{"formula": "Mn1 Zn6", "sg": "R-3m", "xc": "r2SCAN", "3d orbital population per Mn atom (occupied states)": 5.9, "E_F-referenced center of mass of the occupied Mn 3d partial DOS [eV]": -2.98, "3d orbital population per Zn atom (occupied states)": 10, "E_F-referenced center of mass of the occupied Zn 3d partial DOS [eV]": -7.72}
{"formula": "Fe1 Ge2", "sg": "Fm-3m", "xc": "r2SCAN", "calculated band-gap energy [eV]": 0.00, "experimental value": "Fe1 Ge2 (I4/mcm): band gap = 0 eV (metallic, no gap)"}
{"formula": "Sc5Pd6Zn", "sg": "Immm", "xc": "r2SCAN", "worst-axis resistivity scaling figure of merit ρ_0 × λ [×10⁻¹⁶ Ω m²]": 14.5}
{"formula": "Sc3 Ti4", "sg": "P63/m", "xc": "r2SCAN", "3d orbital population per Sc atom (occupied states)": 1.9, "E_F-referenced center of mass of the occupied Sc 3d partial DOS [eV]": -1.01, "3d orbital population per Ti atom (occupied states)": 2.9, "E_F-referenced center of mass of the occupied Ti 3d partial DOS [eV]": -0.94}